Simulation summary

According to AM05, SrAu<sub>2</sub>GeS<sub>2</sub>Se<sub>2</sub> [C2, monoclinic] has a V/N of 25.8 Å³/atom. At the DFT-HSE06 level, ordered Ta<sub>0.5</sub>Nb<sub>0.5</sub>CoSi<sub>0.5</sub>Ge<sub>0.5</sub> [I-4, tetragonal] shows a V/N of 14.7 Å³/atom. At the MS1 level, ordered Mg<sub>0.5</sub>Zn<sub>0.5</sub>O [Cmmm, orthorhombic] ((001) biaxial strain, ε = -1.5%) shows a V/N of 12.3 Å³/atom. At the DFT-r2SCAN level, IrAlO4 [Cmmm] shows a V/N of 9.8 Å³/atom. At the HISS level, sodium lead antimonide (Na<sub>2</sub>PbSb<sub>2</sub>) [Ibam, orthorhombic] shows a V/N of 35.3 Å³/atom. At the DFT-r2SCAN level, full-Heusler MnCo<sub>2</sub>Sn shows a V/N of 13.2 Å³/atom. As measured, it has a volume of 13.57 Å³/atom (diffraction). At the DFT-r2SCAN level, K<sub>2</sub>ScSbTeS<sub>3</sub> [Pm, monoclinic] shows a V/N of 27.1 Å³/atom. At the r2SCAN+D3(BJ) level, HfZr<sub>2</sub>S<sub>2</sub>Se<sub>4</sub> [P3m1, trigonal] ((0001) biaxial strain, ε = -1.5%) shows a V/N of 23.9 Å³/atom.